- V2MnFe [Fm-3m]: PBEsol (remark: without LO-TO splitting) maximum zone-center phonon frequency (no LO-TO splitting) 280 cm^-1
- InAl4As4Sb [Imm2]: PET-OMAD-S (machine-learned potential) (remark: without LO-TO splitting) maximum zone-center phonon frequency (no LO-TO splitting) 364 cm^-1
- Sr3InO [Pm-3m]: LDA (remark: without LO-TO splitting) maximum zone-center phonon frequency (no LO-TO splitting) 250 cm^-1
- Sn7S2Se2Te3 [C2/m]: r²SCAN (remark: without LO-TO splitting) maximum zone-center phonon frequency (no LO-TO splitting) 177 cm^-1
- LaAuCdSb2 [P3m1]: PET-MAD-S 1.6 (machine-learned potential) (remark: without LO-TO splitting) maximum zone-center phonon frequency (no LO-TO splitting) 145 cm^-1
- La2CrNiO6 [R-3]: r²SCAN (remark: without LO-TO splitting) maximum zone-center phonon frequency (no LO-TO splitting) 665 cm^-1
- LiMgPdSn-type CrFeCoGe: PBEsol (remark: without LO-TO splitting) maximum zone-center phonon frequency (no LO-TO splitting) 260 cm^-1
- Cu2CdGeSe3Te [Cm]: PET-OMat-S (machine-learned potential) (remark: without LO-TO splitting) maximum zone-center phonon frequency (no LO-TO splitting) 240 cm^-1
- β-MoGe2 [I4/mmm], -0.8% uniaxial strain along [001]: HSE06 (remark: without LO-TO splitting) maximum zone-center phonon frequency (no LO-TO splitting) 285 cm^-1
- Sr3Ag2Mg2P4 [P-3m1], +1% biaxial strain parallel to (10-10): r²SCAN (remark: without LO-TO splitting) maximum zone-center phonon frequency (no LO-TO splitting) 339 cm^-1
- ScAl5N6 [P-4m2]: PET-MAD-S 1.6 (machine-learned potential) (remark: without LO-TO splitting) maximum zone-center phonon frequency (no LO-TO splitting) 836 cm^-1
- cubic BP, uniaxial ε_[001] = -2.4%, ε⊥ = 0: optB88-vdW (remark: without LO-TO splitting) maximum zone-center phonon frequency (no LO-TO splitting) 825 cm^-1 [lab value: unstrained BP (zinc blende, F-43m): highest zone-centre phonon 794 cm⁻¹ (300 K, Raman scattering)]
- Ba4Cu [Pm-3m], lattice parameters set to Ba4Pt values: SevenNet-0 (machine-learned potential) (remark: without LO-TO splitting) maximum zone-center phonon frequency (no LO-TO splitting) 101 cm^-1
- CdS [P42/mnm]: r²SCAN (remark: without LO-TO splitting) maximum zone-center phonon frequency (no LO-TO splitting) 314 cm^-1 [lab value: CdS (F-43m): highest zone-centre phonon 246 cm⁻¹ (film, 4.1 nm, 100 K, in situ resonant Raman)]
- Fe3In [Pm-3m]: r²SCAN (remark: without LO-TO splitting) maximum zone-center phonon frequency (no LO-TO splitting) 267 cm^-1
- SnBr2 [C2/m], -1.5% axial strain in the [100] direction: LDA (remark: without LO-TO splitting) maximum zone-center phonon frequency (no LO-TO splitting) 161 cm^-1
- TaPdS2 [P-6m2]: PET-OMat-S (machine-learned potential) (remark: without LO-TO splitting) maximum zone-center phonon frequency (no LO-TO splitting) 433 cm^-1
- Cu4Hg2SiGeS8 [Pm]: r²SCAN (remark: without LO-TO splitting) maximum zone-center phonon frequency (no LO-TO splitting) 501 cm^-1
- CdHgZn2S4 [I-42m], lattice parameters set to MgHgZn2S4 values: r²SCAN+D3(BJ) (remark: without LO-TO splitting) maximum zone-center phonon frequency (no LO-TO splitting) 333 cm^-1
- MgGaPO [Pca21]: PBEsol (remark: without LO-TO splitting) maximum zone-center phonon frequency (no LO-TO splitting) 456 cm^-1
- HfMo2Si2C5 [P3m1], lattice parameters set to TiMo2Si2C5 values: MACE-MPA-0 (machine-learned potential) (remark: without LO-TO splitting) maximum zone-center phonon frequency (no LO-TO splitting) 706 cm^-1
- CoNi3 [I4/mmm]: PBEsol (remark: without LO-TO splitting) maximum zone-center phonon frequency (no LO-TO splitting) 288 cm^-1
- Sr2H2BrI [P4mm]: r²SCAN (remark: without LO-TO splitting) maximum zone-center phonon frequency (no LO-TO splitting) 920 cm^-1
- CaFe2As2 [P-3m1]: PBEsol (remark: not the ground state; without LO-TO splitting) maximum zone-center phonon frequency (no LO-TO splitting) 311 cm^-1